1. Zn4S3O (No. 156), biaxially strained by -2% in the (0001) plane: HSE06 theoretical band gap 1.81 eV
2. Mo3Ti3C2N4 (No. 164): r2SCAN+D3(BJ)-ATM theoretical band gap 0.00 eV
3. Al3Ga2InN6 (No. 8): LDA theoretical band gap 1.92 eV
4. Ga2Pt2Y (No. 139), biaxially strained by -4.5% in the (110) plane: PBE theoretical band gap 0.00 eV
5. AgRbS (No. 129): PBEsol theoretical band gap 0.59 eV
6. t-Se: PBE theoretical band gap 0.99 eV [experiment: band gap 1.74 eV]
7. ordered ZnSn0.5Ge0.5O3 (No. 146): PBE theoretical band gap 1.15 eV
8. SnSi5C6 (No. 6): HSE06 theoretical band gap 1.76 eV
9. AlInO3 (No. 12): optB88-vdW theoretical band gap 2.15 eV
10. GeSi3C3Sn (No. 156), P = 4.5 GPa: LDA (VWN) theoretical band gap 0.00 eV
11. Mo3WSi8 (Immm): PBE theoretical band gap 0.00 eV
12. Ti2SnBa3O9 (No. 123): PBE0 theoretical band gap 3.82 eV
13. MoHfN2 (No. 44): r2SCAN theoretical band gap 0.00 eV
14. TaCo (Pm-3m): PW91 (remark: not the ground state) theoretical band gap 0.00 eV
15. Cd2MgS2Se (No. 156): PBE0 theoretical band gap 3.25 eV
16. rock-salt CuO, P = 12 GPa: PBE theoretical band gap 0.00 eV
17. WHfSe2Te2 (No. 10): PBE theoretical band gap 0.00 eV
18. ordered Ti0.5Zr0.5O2 (No. 65): GW (G₀W₀@LDA) theoretical band gap 3.60 eV [experiment: Ti0.5Zr0.5O2 (alloy, Pbcn): band gap 3.65 eV (diffuse reflectance at room temperature)]
19. Zn4Hg2Se3Te3 (No. 156), sheared by +6.75% between the [11-20] and [0001] axes: HSE06 theoretical band gap 0.30 eV
20. SbBN2 (No. 187), at the lattice parameters of AlBN2: PW91 theoretical band gap 0.00 eV
21. Pb5Ge11 (P3m1), on the lattice of Sn5Ge11: PBEsol theoretical band gap 0.00 eV
22. Zn3AuMn4 (No. 123), uniaxial strain ε = +1% along [100]: PBE theoretical band gap 0.00 eV
23. Hg6S3Se2Te (No. 8), at the lattice parameters of Cd6S3Se2Te: PBEsol theoretical band gap 0.00 eV
24. AlGaO3 (No. 161), biaxially strained by +1% in the (0001) plane, cell otherwise fixed: HSE06@PBE theoretical band gap 5.75 eV [experiment: AlGaO3 (alloy, R-3c): band gap 6.45 eV (film, XPS energy-loss onset)]